Computed values

PBE run on zinc metagermanate (space group C2/c), +2.4% uniaxial strain along [001] finished: longest center-to-vertex distance in the O coordination polyhedron = 2.101 Å, mean transverse normal strain = 0.006 %
optB88-vdW run on CaLaC12 (space group P4/mmm), on the lattice of SrLaC12 finished: theoretical band gap = 0.0 eV
PBEsol run on Ga2BP3 (space group P3m1) finished: bulk modulus B = 100 GPa
r²SCAN run on tetragonal lead titanate finished: atomic volume = 13 Å³ per atom; vs measured: volume 12.67 Å³/atom (158 K, diffraction)
r²SCAN run on Hf3SnO8 (space group P-1) finished: enthalpy of formation = -3.4 eV atom⁻¹
HSE06@PBE run on In4AlGaSe3S3 (space group Cm), -2% biaxial strain in the (001) plane finished: theoretical minimum direct band gap = 2.294 eV
PBEsol run on Heusler MnCo2Si finished: atomic volume = 11 Å³ per atom; vs measured: volume 11.09 Å³/atom (diffraction)
PBE run on ordered NaCl0.5I0.5 (space group Amm2) finished: me* = 0.36 mₑ
LDA run on PbGeO2 (space group Cmc21) finished: me* = 0.32 mₑ
PBEsol run on Hf2TiO6 (space group P-3m1), at 15 GPa finished: atomic volume = 10 Å³ per atom
PBE run on Ta2O5 (space group Cmmm), +1.5% uniaxial strain along [100] finished: hole conductivity effective mass (directional harmonic mean) = 2.263 mₑ, strain energy per atom = 2.344 meV/atom, σ (uniaxial, tension positive) = 3.715 GPa
PBEsol run on Li3TlTe3 (space group Pm-3m), +1% biaxial strain in the (111) plane, other dimensions held finished: theoretical band gap = 0.0 eV
PBE run on Cd2ZnS3 (space group C2), -1% biaxial strain in the (001) plane finished: hole conductivity effective mass (directional harmonic mean) = 0.344 mₑ
optB88-vdW run on YCd3 (space group Fm-3m), at 1 GPa finished: DOS near EF (about ±0.2 eV) = 0.345 states/eV per atom, avg. Fermi velocity vF = 8.066 10⁵ m/s
TPSS run on Pb2TiVO6 (space group P4/mmm) finished: magnetization M = 0.1 μB/atom
PBE0@PBE run on lanthanum yttrium oxide (space group P3m1) finished: theoretical band gap = 6.7 eV